When Ag2LiScF6 in Fm-3m (at 6 GPa) is calculated with r2SCAN, the m_h* (harmonic average over directions) is 2.604 m_0. When CoAuIn2Al2 in R-3m is calculated with r2SCAN, the electronic density of states near the Fermi level (within about 0.2 eV) is 0.490 states/eV per atom. We ran MACE-MPA-0 (machine-learned potential) on CoCuGeSi in Pm and found that its Voigt–Reuss–Hill shear modulus is 49.46 GPa and its Young's modulus (Voigt–Reuss–Hill average) is 131.0 GPa. When GaAlN2 in P3m1 (-1% biaxial strain in the (0001) plane) is calculated with HSE06@PBE, the computed VBM–CBM gap is 4.26 eV. When Fe2NF2Cl in Pmmm is calculated with PBEsol (remark: not the ground state), the electronic density of states near the Fermi level (within about 0.2 eV) is 0.832 states/eV per atom, the electron spin polarization in an energy window around E_F is -26.27 % and the maximum local spin moment is 2.000 Bohr magnetons. When WGe2 in I4/mmm (-1.5% uniaxial strain along [001]) is calculated with MACE-MPA-0 (machine-learned potential), the E_strained − E_unstrained is 3.543 meV per atom and the uniaxial stress (tension positive) is -4.985 GPa. We ran PET-OMat-S+D3(BJ) (machine-learned potential) on alpha-PbO (remark: without LO-TO splitting) and found that its highest optical phonon frequency at Γ is 399 cm⁻¹. When WSeTe in P-6m2 (-0.75% biaxial strain in the (0001) plane) is calculated with r2SCAN+D3(BJ), the m_h* (harmonic average over directions) is 0.640 m_0, the E_strained − E_unstrained is 1.532 meV per atom and the average in-plane stress (tensile positive) is -1.495 GPa. We ran PBEsol0 on MgZn3O4 in P3m1 (+3% uniaxial strain along [0001]) and found that its computed min. direct gap is 3.453 eV. As measured, MgZn3O4 (alloy, P63mc) has a band gap of 3.83 eV (film, optical absorption). We ran MACE-MPA-0 (machine-learned potential) on CuIn in Pm-3m and found that its relative energy vs. the P3m1 polymorph is -65.23 meV per atom. We ran PBE on Sr2RuTaO6 in P4/mmm and found that its magnetic moment per atom is 0.09 μ_B/atom. We ran SevenNet-l3i5 (machine-learned potential) on HfZr2Ti2N5 in R-3m (-1.6% biaxial strain in the (0001) plane) and found that its E_strained − E_unstrained is 7.076 meV per atom and its average in-plane stress (tensile positive) is -6.423 GPa.